Calculated properties

## orthorhombic S1 Si1 (No. 74)
rev-vdW-DF2 results
calculated E_g: 0.24 eV

## tetragonal ordered In0.5Ga0.5Sb (No. 123), +2% strain applied along the [110] axis
r²SCAN results
electronic density of states near the Fermi level (within about 0.2 eV): 0.557 states/eV per atom
mean Fermi velocity ⟨v_F⟩: 8.709 10⁵ m/s

## tetragonal Cl2 Cr1 F4 La1 (No. 139), -1% equibiaxial strain in (001)
GGA-PBEsol results
strain perpendicular to the (001) plane: 0.181 %

## orthorhombic Ir1 Ru5 (No. 65), pressurized to 9 GPa
r²SCAN results
electronic density of states near the Fermi level (within about 0.2 eV): 0.928 states/eV per atom

## tetragonal Al3 Co3 Cu1 Ru1 (No. 99)
GGA-PBEsol results
magnetic moment: 0.40 μ_B/atom

## orthorhombic ordered Sn0.5Ge0.5O2 (No. 65)
r²SCAN results
lowest optical phonon frequency at Γ (imaginary shown as negative): 133.2 cm^-1

## orthorhombic Cu2 S4 Sn1 Zn1 (No. 31), pressurized to 8 GPa
M08-HX results
photon energy at which the absorption coefficient reaches 10 μm⁻¹: 4.875 eV
optical reflectivity at a wavelength of 589 nm: 15.59 %
real part of the complex refractive index at 589 nm: 2.305
589 nm extinction coefficient: 0.000
real part of the complex refractive index at 193 nm: 2.788
193 nm extinction coefficient: 0.538
observed: Cu2 S4 Sn1 Zn1 (I-4) at ambient pressure: refractive index 1.912 (at 193.7 nm, 300 K, spectroscopic ellipsometry)

## cubic Al1 Au4 Ga3 Zr4 (No. 215), +3% strain applied along the [001] axis
HSE06+BSE results
median photon energy hν for optical transitions: 2.537 eV

## monoclinic Co1 Ni1 Si2 (No. 4), +1.2% equibiaxial strain in (010)
BLYP results
remark: doubtful: the average over energy may be far from the value at the Fermi level itself, and can even change the other way
electronic density of states near the Fermi level (within about 0.2 eV): 0.402 states/eV per atom

## zircon-type HfSiO4, +1% strain applied along the [001] axis
HSE06+BSE results
lowest direct exciton binding energy: 1.004 eV
photon energy of the first optically allowed exciton resonance: 6.621 eV
refractive index n at 589 nm with electron-hole interaction: 2.022

## orthorhombic Au3 In1 (No. 59)
MACE-MPA-0 (machine-learned potential) results
bulk modulus B: 103 GPa

## orthorhombic C1 Cl1 N1 (No. 44)
HSE06+D3 results
average volume per atom: 22.9 Å3/atom
observed: C1 Cl1 N1 (Pmmn): volume 21.63 Å³/atom (diffraction)

## tetragonal Ge2 Ir1 Nb2 (No. 127)
vdW-DF-cx results
electronic density of states near the Fermi level (within about 0.2 eV): 0.832 states/eV per atom

## cubic Al1 Ir2 Sc1 (No. 225)
PET-MAD-S 1.6 (machine-learned potential) results
shear modulus (VRH average): 109.1 GPa
Young's modulus (Voigt–Reuss–Hill average): 276.0 GPa
C11: 340.9 GPa
C12: 122.8 GPa
C44: 109.2 GPa
ν_H: 0.265

## tetragonal Cr1 F6 Hf1 (No. 139), ferromagnetically ordered
PBEsol+U results
magnetic moment: 0.50 μ_B/atom

## rhombohedral Ni2 Se3 (No. 166), in the Pt2Se3 lattice
r²SCAN+rVV10 results
calculated E_g: 0.00 eV

## tetragonal Ag1 Tl5 (No. 123), in the AgIn5 lattice
OFR2 results
calculated E_g: 0.00 eV

## orthorhombic B1 Pt2 (No. 58)
LDA results
electronic density of states near the Fermi level (within about 0.2 eV): 0.251 states/eV per atom

## tetragonal Fe5 Ge1 Nb4 (No. 123)
MACE-MPA-0 (machine-learned potential) results
formation energy per atom: -0.07 eV atom⁻¹

## Hf3S5Se (R3)
HSE06 results
calculated minimum direct band gap: 2.293 eV
observed: Hf3S5Se (alloy, P-3m1): band gap 1.73 eV (300 K, optical absorption edge)

## tetragonal Pd1 Pt2 Si2 (No. 127)
GGA-PBEsol results
formation energy per atom: -0.57 eV atom⁻¹

## trigonal Co2 Hf1 Ni1 Si5 (No. 156)
MACE-MPA-0 (machine-learned potential) results
C44: 53.62 GPa
ν_H: 0.345
longitudinal sound speed in the polycrystalline material: 6.191 km s⁻¹
transverse sound velocity v_t of the polycrystalline aggregate: 3.012 km s⁻¹
Debye temperature derived from elastic moduli: 416.2 K

## rhombohedral perovskite LaGaO3
PET-MAD-S 1.6 (machine-learned potential) results
average volume per atom: 11.8 Å3/atom
observed: volume 11.91 Å³/atom (diffraction)

## tetragonal ordered ZnS0.5Te0.5 (No. 122)
LDA results
electron effective mass: 0.12 m_e

## orthorhombic C1 Ta2 (No. 62)
r²SCAN results
formation energy per atom: -0.71 eV atom⁻¹
observed: C1 Ta2 (cph metal sublattice): formation enthalpy -210 kJ/mol (298 K)

## trigonal Bi1 Cl6 Mg1 Rb1 (No. 149), pressurized to 1.5 GPa
WC results
calculated E_g: 3.92 eV

## trigonal Hf1 S1 Te7 Zr3 (No. 156), pressurized to 4.5 GPa
rev-vdW-DF2 results
electronic density of states near the Fermi level (within about 0.4 eV): 0.358 states/eV per atom

## trigonal B1 In3 N2 P2 (No. 156), -3.6% equibiaxial strain in (0001)
MS1 results
electronic density of states near the Fermi level (within about 0.2 eV): 0.131 states/eV per atom
strain energy per atom: 28.48 meV atom⁻¹
mean in-plane normal stress in the tension-positive convention: -7.249 GPa

## orthorhombic Co3 Lu2 Ni1 Si4 (No. 72), Ibam ordered phase, 50% dissimilar pairs
r²SCAN+rVV10 results
remark: doubtful: it includes the strain energy of another functional's geometry
energy relative to the ordered C222 structure: 1.398 meV atom⁻¹

## rhombohedral P4 Te3 (No. 166)
HSE06 results
electronic density of states near the Fermi level (within about 0.2 eV): 0.083 states/eV per atom

## trigonal Cd1 Hg1 Mg2 Te4 (No. 156)
HSE06 results
calculated E_g: 1.38 eV

## CoNiInSb (Pmma), +3% biaxial strain in the (100) plane
rMS-RPBEl results
electronic density of states near the Fermi level (within about 0.2 eV): 0.571 states/eV per atom
spin polarization around the Fermi energy: -24.52 %
maximum local spin moment: 1.140 Bohr magnetons